Formula  Symmetry  System  lab value  Theory  Remark  Result
strontium neodymium oxide (Sr3Nd4O9)  Cc  -  -  r2SCAN0  4f levels left out  calculated direct band gap 6.49 eV
barium yttrium oxide (BaY2O4)  Pnma  -  -  DFT-r2SCAN  -  theoretical density 5.77 g/cm3; decomposition energy ΔE_d (compound minus competing phases) -29 meV/atom; cohesive energy 6.67 eV/atom
lanthanum aluminum oxide (La4Al3O10)  I4/mmm  wavelength: 555, thickness: 200  -  DFT-PBEsol  -  minimum ħω_p over polarizations 0.73 eV; second-highest principal plasma energy divided by the highest 1; reflectance (555 nm) 13 %; −ε_1/ε_2 at 555 nm 0.00; CIE L* 42.2; a* -4
Pr-Ir-Al compound Pr2Ir3Al9  Cmcm  (110) surface plane  -  DFT-r2SCAN  -  work function φ 4.29 eV
Fe-Pd compound FePd8  I4/mmm  -  -  DFT-r2SCAN  -  formation energy -0.10 eV/atom
Ba4SiAs4  P-43n  -  volume = 32.73 Å³/atom (diffraction)  r2SCAN+rVV10  -  atomic volume 32.9 Å^3/atom
lithium calcium antimonide (LiCa3Sb)  Cmcm  -  -  DFT-r2SCAN  -  atomic volume 30.3 Å^3/atom
cesium lithium chromium oxide (CsLiCrO4)  F-43m  -  -  DFT-r2SCAN  -  net spin moment 0.00 Bohr magnetons per atom